Calculated properties

Compound, Symmetry, System, Method, Result, expt.
ordered Ta0.75Nb0.25C, Pmm2, "+1.5% [001] uniaxial strain, lateral dimensions fixed", DFT (PBE), mean nearest-neighbour distance 2.283 Å; shortest Nb nearest-neighbour distance 2.288 Å; distance from niobium to the furthest atom in its first coordination sphere 2.302 Å, -
HgCl, I4/mmm, -, DFT-LDA, volume 25.1 Å³/atom, volume 27.35 Å³/atom (diffraction)
GeC, P63/mmc, -, WC, DOS within ~0.2 eV of E_F 0.274 states/eV per atom; mean magnitude of the group velocity on the Fermi surface 6.732 10⁵ m/s; relative energy vs. the Cm polymorph 521.2 meV atom⁻¹, -
D022 MoAl3, -, -, DFT (PBEsol), frequency of the lowest Γ-point optical mode (negative values denote imaginary frequencies) 198.2 cm⁻¹, -